| Crystal | Symmetry | Case | Theory | Remark | Volume per atom [Å³/atom] | observed |
|---|---|---|---|---|---|---|
| β-Y$_2$Si$_2$O$_7$ | - | +1% uniaxial strain along [010] | MACE-MPA-0 (machine-learned potential) | - | 14 | unstrained Y2Si2O7 (C2/m): volume = 12.92 Å³/atom (280 K, diffraction) |
| double perovskite Cs$_2$NaScCl$_6$ | - | - | r2SCAN meta-GGA | - | 29 | - |
| Ba$_3$CrN$_3$ | P6$_3$/m | at 5 GPa | DFT-LDA | - | 20 | - |
| Mg₂HfNbO₆ | #123 | - | r2SCAN meta-GGA | - | 13 | - |
| B1 ZrN | - | +2% uniaxial strain along [111] | DFT (PBE) | - | 12 | unstrained ZrN (Fm-3m): volume = 11.99 Å³/atom (diffraction) |
| MgPbSn$_2$O$_6$ | P4/mmm | - | DFT (PBE) | - | 14 | - |
| RbCaBr$_2$I | Pmma | +2.4% uniaxial strain along [001] | PET-OMat-S+D3(BJ) (machine-learned potential) | - | 39 | - |
| NiAg$_3$ | Cmmm | - | DFT (PBE) | - | 16 | - |
| ilmenite NaBiO$_3$ | - | - | PBE+D3 | - | 15 | volume = 14.31 Å³/atom (diffraction) |
| Cu$_2$SSe | P$\bar{6}$m2 | at 4 GPa | r2SCAN meta-GGA | - | 15 | - |
| HfZrN$_2$ | C2/m | - | DFT (PBEsol) | - | 12 | - |
| CdAu$_3$ | Pm$\bar{3}$m | - | MACE-MPA-0 (machine-learned potential) | - | 19 | CdAu3 (P4/mmm): volume = 17.46 Å³/atom (diffraction) |
| L12 TaIr$_3$ | - | - | r2SCAN meta-GGA | - | 15 | volume = 14.67 Å³/atom (diffraction) |
| Ba$_2$YTaO$_6$ | P4/mmm | -2% uniaxial strain along [110] | DFT (PBEsol) | - | 15 | - |
| NiCuIn | P3m1 | - | r2SCAN meta-GGA | - | 14 | - |
| Ba$_3$HfSn$_2$O$_9$ | P4/mmm | - | DFT (PBEsol) | - | 14 | - |
| Ti$_4$Ir$_7$Co | C2/m | at 10 GPa | DFT (PBEsol) | - | 15 | - |
| Pt$_8$GeSi$_3$ | P2/m | - | PET-OMAD-S (machine-learned potential) | - | 16 | - |
| A15 Ta3Si | Pm-3n | - | r2SCAN meta-GGA | - | 17 | - |
| VAlO$_3$ | R3c | spins alternating (0001) planes | PBE+U | - | 10 | - |
| AlGa$_2$N$_3$ | P3m1 | - | PBE+D3(BJ) | - | 11 | - |
| orthorhombic BaI$_2$ | - | - | DFT (PBEsol) | - | 40 | volume = 42.18 Å³/atom (diffraction) |
| BaSr$_2$Sn$_3$O$_9$ | P4/mmm | - | MACE-MPA-0+D3(BJ) (machine-learned potential) | - | 14 | - |
| TaSiC$_2$ | P3m1 | +1.5% biaxial strain in the (0001) plane | AM05 | - | 12 | - |
| TiZr2Ta5Si4 | Cmm2 | -1% uniaxial strain along [010] | DFT (PBEsol) | - | 16 | - |
| AlTiGeN | P$\bar{6}$m2 | at 3 GPa | DFT-LDA | - | 15 | - |
| Zn$_2$SnGeN$_4$ | Pc | at 7.5 GPa | PET-OMat-S+D3(BJ) (machine-learned potential) | - | 12 | - |
| c-ZrO$_2$ | - | at 6 GPa | DFT (PBEsol) | - | 11 | ZrO2 (Fm-3m) at ambient pressure: volume = 11.34 Å³/atom (diffraction) |
| 2H-BaMnO$_3$ | P6$_3$/mmc | +1% biaxial strain in the (10-10) plane | SevenNet-0 (machine-learned potential) | not the ground state | 15 | unstrained BaMnO3 (P63/mmc): volume = 13.54 Å³/atom (diffraction) |
| Ba3Zr2TiO9 | P4/mmm | +1% uniaxial strain along [110] | DFT (PBEsol) | - | 14 | - |
| In$_2$PAs | Pmn2$_1$ | - | PET-OMat-S+D3(BJ) (machine-learned potential) | - | 27 | - |
| HfMoN$_2$ | Pmm2 | - | SevenNet-0 (machine-learned potential) | - | 11 | - |